Computed values

Within r²SCAN, orthorhombic GaSc2N3 in Cmcm (+3% biaxial strain in the (100) plane) is found to have a cell length a of 3.450 angstrom, a b of 19.57 angstrom, a c of 4.638 angstrom, a volumetric mass density of 4.277 g/cm^3, an average nearest-neighbor distance ⟨d_NN⟩ of 2.034 angstrom and a minimum first-shell distance around Ga of 1.936 angstrom.

Experiment gives CuRh2Se4 (Fd-3m) a = 10.263 Å (spinel). spinel CuRh2Se4 was studied in r²SCAN, where its cell length a equals 10.31 angstrom, its volumetric mass density equals 7.099 g/cm^3, its average nearest-neighbor distance ⟨d_NN⟩ equals 2.420 angstrom, its minimum first-shell distance around Rh equals 2.487 angstrom and its distance from Rh to its farthest first-shell neighbor equals 2.487 angstrom.

Within r²SCAN, Mg3Lu4Al in P4/mmm (+1.2% biaxial strain in the (001) plane) is found to have a cell length a of 3.690 angstrom, a c of 14.53 angstrom, a volumetric mass density of 6.712 g/cm^3, an average nearest-neighbor distance ⟨d_NN⟩ of 3.166 angstrom, a minimum first-shell distance around Mg of 3.203 angstrom and a distance from Mg to its farthest first-shell neighbor of 3.732 angstrom.

Within GGA-PBEsol, orthorhombic CoCu5Pd3 in Imm2 (at 20 GPa) is found to have a cell length a of 3.406 angstrom, a b of 7.809 angstrom, a c of 7.715 angstrom, a volumetric mass density of 11.26 g/cm^3, an average nearest-neighbor distance ⟨d_NN⟩ of 2.473 angstrom and a minimum first-shell distance around Pd of 2.501 angstrom.

Within r²SCAN, tetragonal CSi4 in I4_1/amd is found to have a cell length a of 3.521 angstrom, a c of 25.43 angstrom, a volumetric mass density of 2.620 g/cm^3 and an average nearest-neighbor distance ⟨d_NN⟩ of 2.123 angstrom.

LiHg2TlTe4 in Fmm2 was studied in GGA-PBEsol, where its cell length a equals 9.159 angstrom, its b equals 9.160 angstrom, its c equals 12.95 angstrom, its volumetric mass density equals 6.866 g/cm^3 and its average nearest-neighbor distance ⟨d_NN⟩ equals 2.762 angstrom.

monoclinic Zn2Si2PSb2As in C2 (+4.5% biaxial strain in the (001) plane) was studied in HSE, where its cell length a equals 13.24 angstrom, its b equals 6.095 angstrom, its c equals 5.603 angstrom, its volumetric mass density equals 4.428 g/cm^3, its average nearest-neighbor distance ⟨d_NN⟩ equals 2.448 angstrom and its minimum first-shell distance around Si equals 2.338 angstrom.

When Li2RhGa (F-43m) is measured, a = 6.032 Å (diffraction). Within GGA-PBEsol, cubic Li2RhGa in F-43m is found to have a cell length a of 5.945 angstrom, a volumetric mass density of 5.896 g/cm^3, an average nearest-neighbor distance ⟨d_NN⟩ of 2.574 angstrom, a minimum first-shell distance around Li of 2.574 angstrom and a distance from Li to its farthest first-shell neighbor of 2.574 angstrom.

Within r²SCAN, orthorhombic Mn5Al6 in Immm is found to have a cell length a of 4.122 angstrom, a b of 6.221 angstrom, a c of 12.16 angstrom, a volumetric mass density of 4.650 g/cm^3 and an average nearest-neighbor distance ⟨d_NN⟩ of 2.557 angstrom.

monoclinic La2Ni4Sb2CN in C2/m (+0.75% uniaxial strain along [010]) was studied in r²SCAN, where its cell length a equals 12.01 angstrom, its b equals 3.990 angstrom, its c equals 6.946 angstrom, its volumetric mass density equals 7.802 g/cm^3, its average nearest-neighbor distance ⟨d_NN⟩ equals 2.134 angstrom and its minimum first-shell distance around N equals 1.898 angstrom.

tetragonal Fe4Ni5 in I4/m (at 15 GPa) was studied in GGA-PBEsol, where its cell length a equals 8.446 angstrom, its c equals 2.570 angstrom, its volumetric mass density equals 9.363 g/cm^3, its average nearest-neighbor distance ⟨d_NN⟩ equals 2.372 angstrom, its minimum first-shell distance around Ni equals 2.367 angstrom and its distance from Ni to its farthest first-shell neighbor equals 2.811 angstrom.

trigonal Sn5Pb4Si3 in P3m1 (+1.5% biaxial strain in the (11-20) plane) was studied in r²SCAN, where its cell length a equals 4.548 angstrom, its c equals 22.88 angstrom, its volumetric mass density equals 6.181 g/cm^3, its average nearest-neighbor distance ⟨d_NN⟩ equals 2.735 angstrom, its minimum first-shell distance around Pb equals 2.742 angstrom and its distance from Pb to its farthest first-shell neighbor equals 3.051 angstrom.

Within GGA-PBEsol, orthorhombic CoPdNi3 in Imm2 (-1.2% uniaxial strain along [001]) is found to have a cell length a of 2.541 angstrom, a b of 3.537 angstrom, a c of 12.54 angstrom, a volumetric mass density of 10.06 g/cm^3, an average nearest-neighbor distance ⟨d_NN⟩ of 2.406 angstrom and a minimum first-shell distance around Co of 2.367 angstrom.

In the lab, NbO (Pm-3m) shows a = 4.211 Å (X-ray diffraction) and a density of 7.3 g/cm³ (X-ray). Within r²SCAN, cubic NbO (niobium monoxide) in Pm-3m is found to have a cell length a of 4.217 angstrom, a volumetric mass density of 7.233 g/cm^3, an average nearest-neighbor distance ⟨d_NN⟩ of 2.109 angstrom, a minimum first-shell distance around O of 2.109 angstrom and a distance from O to its farthest first-shell neighbor of 2.109 angstrom.

In the lab, Zn2SiO4 (Imma) shows a = 5.74, b = 11.507, c = 8.396 Å (diffraction, on the paper's own axes). In the lab, unstrained Zn2SiO4 (beta (modified spinel), Imma) shows a density of 5.34 g/cm³. zinc silicate-V (-3.6% biaxial strain in the (100) plane) was studied in r²SCAN, where its cell length a equals 5.935 angstrom, its b equals 11.10 angstrom, its c equals 8.093 angstrom, its volumetric mass density equals 5.552 g/cm^3, its average nearest-neighbor distance ⟨d_NN⟩ equals 1.770 angstrom and its minimum first-shell distance around Si equals 1.625 angstrom.

monoclinic SnGeSe2 in C2/m (+2% uniaxial strain along [0001]) was studied in r²SCAN, where its cell length a equals 7.069 angstrom, its b equals 4.083 angstrom, its c equals 7.270 angstrom, its volumetric mass density equals 5.843 g/cm^3, its average nearest-neighbor distance ⟨d_NN⟩ equals 2.883 angstrom and its minimum first-shell distance around Sn equals 2.989 angstrom.

Ba2SrRuS6 in I4/m (at 3 GPa) was studied in GGA-PBEsol, where its cell length a equals 6.384 angstrom, its c equals 11.30 angstrom, its volumetric mass density equals 4.728 g/cm^3, its average nearest-neighbor distance ⟨d_NN⟩ equals 2.504 angstrom, its minimum first-shell distance around Sr equals 2.751 angstrom and its distance from Sr to its farthest first-shell neighbor equals 3.106 angstrom.

monoclinic BeCu2SnSe4 in C2 was studied in r²SCAN, where its cell length a equals 7.913 angstrom, its b equals 11.02 angstrom, its c equals 5.596 angstrom, its volumetric mass density equals 5.493 g/cm^3 and its average nearest-neighbor distance ⟨d_NN⟩ equals 2.336 angstrom.

Within r²SCAN, tetragonal Pt9AlSn2 in P4/mmm is found to have a cell length a of 3.983 angstrom, a c of 11.96 angstrom, a volumetric mass density of 17.67 g/cm^3 and an average nearest-neighbor distance ⟨d_NN⟩ of 2.777 angstrom.

In experiments on unstrained La2NiO4 (Fmmm), the density is 7.02 g/cm³ (powder, 298 K, from literature cell parameters, X-ray density). In experiments on unstrained La2NiO4 (K2NiF4 type, I4/mmm), a = 3.862, c = 12.667 Å. Within r²SCAN, K2NiF4-type La2NiO4 (+4.5% uniaxial strain along [001]) (remark: not the ground state) is found to have a cell length a of 3.829 angstrom, a c of 13.05 angstrom, a volumetric mass density of 6.952 g/cm^3, an average nearest-neighbor distance ⟨d_NN⟩ of 2.176 angstrom, a minimum first-shell distance around Ni of 1.915 angstrom and a distance from Ni to its farthest first-shell neighbor of 1.915 angstrom.

rhombohedral Rb2ZrI3Br3 in R-3m (at 2 GPa) was studied in HSE, where its cell length a equals 7.730 angstrom, its c equals 37.44 angstrom, its volumetric mass density equals 4.538 g/cm^3, its average nearest-neighbor distance ⟨d_NN⟩ equals 2.934 angstrom, its minimum first-shell distance around Rb equals 3.659 angstrom and its distance from Rb to its farthest first-shell neighbor equals 4.680 angstrom.

Within r²SCAN, CoAuCuBi3 in P-3m1 is found to have a cell length a of 4.338 angstrom, a c of 16.07 angstrom, a volumetric mass density of 12.01 g/cm^3, an average nearest-neighbor distance ⟨d_NN⟩ of 2.695 angstrom, a minimum first-shell distance around Co of 2.541 angstrom and a distance from Co to its farthest first-shell neighbor of 2.771 angstrom.

tetragonal Y2Co5P2 in P4/mmm was studied in GGA-PBEsol, where its cell length a equals 3.837 angstrom, its c equals 8.258 angstrom, its volumetric mass density equals 7.298 g/cm^3 and its average nearest-neighbor distance ⟨d_NN⟩ equals 2.351 angstrom.

Y2GaAl4Si in Amm2 (+1.5% biaxial strain in the (001) plane) was studied in r²SCAN, where its cell length a equals 4.622 angstrom, its b equals 6.200 angstrom, its c equals 10.76 angstrom, its volumetric mass density equals 4.130 g/cm^3, its average nearest-neighbor distance ⟨d_NN⟩ equals 2.748 angstrom and its minimum first-shell distance around Al equals 2.593 angstrom.